Computed values

InCd2CuS4 (I-42m, No. 121) / HSE06 hybrid DFT / computed band gap: 1.46 eV
tetragonal Cr2CuO4 (I41/amd, No. 141) / r²SCAN+U / volume: 10.2 Å^3/atom; vs experimental value: volume = 10.10 Å³/atom (293 K, diffraction)
Co2Sm3Ge4 (C2/m, No. 12) / r2SCAN meta-GGA / formation energy per atom: -0.72 eV atom⁻¹
InTi2N MAX phase / r2SCAN meta-GGA / formation energy per atom: -1.22 eV atom⁻¹
Ni2Ta8O15 (C2/c) / r2SCAN meta-GGA / volume: 11.2 Å^3/atom
alpha-Ta2C / r2SCAN meta-GGA / rigidity modulus: 149 GPa / Young's modulus: 378 GPa
MoTaN (P4/nmm, No. 129) / r2SCAN meta-GGA / magnetic moment: 0.00 μB/atom
As2Se5 (P21/c, No. 14) / r2SCAN meta-GGA / magnetic moment: 0.00 μB/atom
C18H10O3NSF5 (P21, No. 4) / HSE06+D3 / computed band gap: 4.11 eV
Pd3Te8 (R-3, No. 148) / r2SCAN meta-GGA / formation energy per atom: -0.23 eV atom⁻¹
Ti2Cr2LaCa3O12 (P1, No. 1) / HSE06 hybrid DFT / computed band gap: 0.93 eV
Ca5B4TeO14 (P4/mnc, No. 128) / r2SCAN meta-GGA / volume: 11.3 Å^3/atom
rock-salt MnN (Fm-3m, No. 225) / r²SCAN+DMFT at 600 K, paramagnetic / largest single-axis instantaneous local moment from dynamical mean-field theory: 3.41 Bohr magnetons / maximum single-axis long-lived local moment of the paramagnetic phase from DMFT: 3.13 Bohr magnetons / band gap of the paramagnetic state from DMFT: 0.0 eV
CaSrLiGe3 (Fmmm, No. 69) / the RPA on formation and cohesion (on r²SCAN's orbitals) / formation energy E_f at the RPA level: -0.56 eV atom⁻¹ / RPA atomization energy per atom: 3.25 eV atom⁻¹
DyCsO2 (P63/mmc, No. 194) / r²SCAN+rVV10 / volume: 18.2 Å^3/atom
hexagonal CsMgCl3 (P63/mmc) / r²SCAN+U / volume: 28.6 Å^3/atom